Computed values

crystal & space group & case & theory & remark & result & measured \\
\hline
xenotime YPO4 & I41/amd & temperature: 600 & Boltzmann equation in r2SCAN & - & average lattice thermal conductivity at 600 K (r2SCAN) 8.3 W/mK & - \\
Ga5Si11As4 & P-4m2 & - & a learned potential, quasi-harmonic to first order, on a structure that the potential relaxed and DFT didn't & - & axial thermal expansivity (1/c)(dc/dT) at room temperature from an ML potential 4.9 10⁻⁶/K & - \\
Ag6O & P-3m1 & - & r2SCAN+rVV10, from the optical spectrum & - & Drude plasma frequency 6.26 eV & - \\
CsLa3O5 & R3m & - & r2SCAN & - & calculated density 5.70 g/cm3; cohesive energy per atom 5.88 eV atom⁻¹ & - \\
RbK2InP2 & Ibam & - & r2SCAN+rVV10 & - & magnetic moment per atom 0.0 μ_B/atom & - \\
AgHg2In & P4/mmm & - & r2SCAN & - & cell volume per atom 23 Å³/atom & - \\
CuMo3Te4 & P-1 & - & r2SCAN & - & cell volume per atom 24 Å³/atom & - \\
PtHgCd2 & I4/mmm & - & r2SCAN & - & cell volume per atom 19 Å³/atom & - \\
CrSeCl & Pmma & element: Cr & r2SCAN+U+V & - & mean Hubbard parameter U from r2SCAN linear-response calculations 5.71 eV; r2SCAN linear-response inter-site V averaged over the ligands 0.37 eV & - \\
Na2H(OH) & Cm & - & PBEsol & - & calculated density 1.77 g/cm3 & - \\
NaLu2AuO4 & P-3m1 & - & r2SCAN & - & magnetic moment per atom 0.0 μ_B/atom & - \\
Ca3WO6 & R3 & - & r2SCAN & - & calculated density 4.99 g/cm3; cohesive energy per atom 6.16 eV atom⁻¹ & - \\
Rb2SrCl4 & I4/mmm & - & r2SCAN+D3 & - & cell volume per atom 37 Å³/atom & - \\
NdYSbTe3 & P4/nmm & - & r2SCAN+rVV10 & - & formation energy -1.4 eV atom⁻¹ & - \\
Pd5GaPb & P4/mmm & - & r2SCAN & - & calculated density 11.53 g/cm3; cohesive energy per atom 4.13 eV atom⁻¹; DOS at EF 0.364 per eV per atom & - \\
K2ZnSiSe4 & I-4 & - & r2SCAN+rVV10 & - & magnetic moment per atom 0.0 μ_B/atom & - \\
Zr6PdAl & Pm-3 & - & linear response in PBEsol & - & electron-phonon coupling parameter λel-ph 0.75 & - \\
La2I & P-3m1 & - & PBEsol & - & cell volume per atom 35 Å³/atom & - \\
MgMnI4 & R-3m & - & r2SCAN+rVV10 & - & me* 1.44 m_e & - \\
SrCu3Si & P4/nmm & - & r2SCAN, from the optical spectrum & - & Drude plasma frequency 5.32 eV & - \\
RbTlTe3 & Imm2 & - & r2SCAN & - & magnetic moment per atom 0.0 μ_B/atom & - \\
CsZnSb2 & P21/c & - & HSE06 & - & theoretical bandgap 1.1 eV & - \\
rock salt InTe & - & - & r2SCAN & - & formation energy -0.4 eV atom⁻¹ & InTe (I4/mcm): formation enthalpy = -71.2 kJ/mol (298.15 K, direct synthesis in a calorimetric bomb) \\
Li2CdSiO4 & Pmn21 & - & r2SCAN & - & highest piezoelectric coupling k² for thickness-longitudinal vibration 7.8 %; maximum longitudinal piezoelectric strain coefficient 9.4 pC/N; highest longitudinal piezoelectric stress constant 0.94 C m⁻²; maximum effective transverse piezoelectric coefficient e31,f 1.07 C m⁻²; maximum piezoelectric voltage constant g33 117.7 mV m/N; largest ratio of the squared effective piezoelectric coefficient e31,f to the absolute permittivity 15.8 GPa & - \\
CuBe3 & Pm-3n & - & r2SCAN & - & formation energy 0.0 eV atom⁻¹ & - \\
LiBa4Au2 & P3m1 & - & r2SCAN & - & formation energy -0.5 eV atom⁻¹ & - \\
ThGe2 & Cmmm & - & PBEsol & - & room-temperature resistivity 41 uOhm cm & - \\
LuCdCCl & P-3m1 & - & r2SCAN+D4 & - & theoretical Kane energy EP of the lowest direct interband transition 0.22 eV; theoretical energy of the absorption threshold above the fundamental gap 0.15 eV & - \\
Mg3TeO6 & R3 & - & r2SCAN & without LO-TO splitting & maximum zone-center phonon frequency (no LO-TO splitting) 719 cm⁻¹ & - \\
AgRh(CO3)2 & R-3c & - & HSE06 & - & theoretical min. direct gap 3.69 eV & - \\
CaSnTeO6 & P312 & - & HSE06 & - & cell volume per atom 13 Å³/atom & - \\
NaCdAs & P4/nmm & - & r2SCAN+rVV10 & - & cell volume per atom 23 Å³/atom & NaCdAs (Pnma): volume = 22.71 Å³/atom (diffraction) \\